Computed values

Ag2CoO2 (space group R-3m) by DFT (PBE) -> density 8.316 g/cm³, mean distance to the nearest neighbour 2.236 Å, lattice constant a 2.876 Å, lattice constant c 25.64 Å, mean distance from the Co site to its 6 nearest neighbours 1.923 Å
SnSi2CGe2 (space group P3m1) by DFT (PBE) -> volume 20 Å³/atom
titanium(III) nitride (TiN) (space group Fm-3m), at the lattice parameters of ZrN by DFT (PBEsol) -> Poisson's ratio (Hill average) 0.129, longitudinal speed of sound in a polycrystal 6.836 km/s, transverse speed of sound in a polycrystal 4.463 km/s, elastic Debye temperature 639.5 K; vs experiment: unstrained TiN (B1, Fm-3m): Debye temperature 636 K (calorimetric, computed per mole of metal atoms, not per mole of all atoms, low-temperature specific heat); unstrained TiN (cubic, Fm-3m): Poisson's ratio 0.19
ordered W0.5Mo0.5Si2 (space group P2), +1.5% isotropic strain within the (001) plane by DFT-LDA -> calculated band gap 0.0 eV
CdI2-type iron dichloride by DFT-LDA -> density of states within about 0.2 eV of the Fermi level 0.829 states/eV per atom, mean Fermi velocity 1.370 10⁵ m/s, spin polarisation near the Fermi level -100 %, largest spin moment on one atom 3.384 μB; vs experiment: FeCl2 (R-3m): ordered moment 4.5 μB (for Fe, neutron diffraction)
Sc3Ta2N3O4 (space group I-4m2) by MACE-MPA-0 (machine-learned potential) (remark: without LO-TO splitting) -> top optical phonon 824 cm-1
VWS4 (space group P-3m1) by PBE+D3(BJ) -> volume 17 Å³/atom
RuCo5 (space group C2/m), -3% biaxial strain in the (100) plane by DFT (PBEsol) -> longest distance from Co to its first shell of neighbours 2.524 Å, strain normal to the (100) plane 1.211 %
BaPbZr2O6 (space group Pmm2), -1.5% uniaxial deformation along [001] by r2SCAN meta-GGA -> calculated band gap 4.0 eV
HfMoN2 (space group C2/m) by PET-OMAD-S (machine-learned potential) -> shear modulus (Hill average) 164.3 GPa, Young's modulus (Hill average) 412.4 GPa, Poisson's ratio (Hill average) 0.255, longitudinal speed of sound in a polycrystal 6.554 km/s, transverse speed of sound in a polycrystal 3.757 km/s, elastic Debye temperature 562.3 K
Be12Zr (space group I4/mmm) by PET-OMat-S (machine-learned potential) -> bulk modulus 118 GPa
ordered In0.8Ga0.2P0.2As0.8 (space group I-4m2) by PET-OMAD-S (machine-learned potential) -> volume 27 Å³/atom